First-principles data

| Crystal | Symmetry | System | Functional | Remark | Result | expt. |
|---|---|---|---|---|---|---|
| trigonal SrOsFeSe6 | P-31m, trigonal | - | HSE | not the ground state; doubtful: the cells may differ in a second way, such as a distortion that only some of them made, so their differences needn't come from the stated change | max. atomic spin moment m_s 2.967 μB | - |
| rhombohedral MoBiF6 | R-3, rhombohedral | - | HSE | - | max. atomic spin moment m_s 2.623 μB; 50th-percentile optical transition energy 10.35 eV | - |
| CrIBr2 | C2 | spins ferromagnetic | LDA | - | max. atomic spin moment m_s 3.287 μB | - |
| monoclinic Sr2MnO3 | C2/c, monoclinic | -1% biaxial strain in the (001) plane | r²SCAN | not the ground state | max. atomic spin moment m_s 4.266 μB; strain-induced change in total energy 1.623 meV/atom; ⟨σ_∥⟩ (tension positive) -1.511 GPa | - |
| hexagonal Pu2O3 | - | +1.2% uniaxial strain along [11-20] | HSE | - | max. atomic spin moment m_s 4.278 μB | unstrained Pu2O3 (P-3m1): ordered moment = 0.6 μB (powder, for Pu, neutron diffraction below the Neel temperature of 19 K) |
| orthorhombic Mg3FeO4 | Cmmm, orthorhombic | - | LDA | not the ground state | max. atomic spin moment m_s 3.423 μB | - |
| CoCrS2Br2 | - | sheet, +2% uniaxial strain along a shortest lattice vector, other dimensions held | GGA-PBEsol | - | max. atomic spin moment m_s 2.828 μB; strain-induced change in total energy 3.011 meV/atom; 2D uniaxial stress σ (positive in tension) 1.936 N/m | - |
| triclinic C12H10CuN12 | P-1, triclinic | +1.5% biaxial strain in the (001) plane | PBE0-1/3 | - | max. atomic spin moment m_s 0.786 μB | - |
| orthorhombic Mg4La2NdAg4 | Immm, orthorhombic | - | GGA-PBEsol | - | max. atomic spin moment m_s 3.278 μB | - |
| monoclinic Sr2CuWO6 | C2/m, monoclinic | - | OFR2 | - | max. atomic spin moment m_s 0.643 μB | Sr2CuWO6 (I4/m): ordered moment = 0.57 μB (for Cu, at 3 K, by neutron diffraction, on a powder) |
| RbNaMoF6 | P312 | - | vdW-DF2 | - | max. atomic spin moment m_s 1.685 μB | - |
| La2FeCoO6 | R-3 | -0.75% uniaxial strain along [0001] | r2SCAN+SOC | - | max. atomic spin moment m_s 3.934 μB; maximum magnitude of the site-projected orbital moment 0.017 μB | - |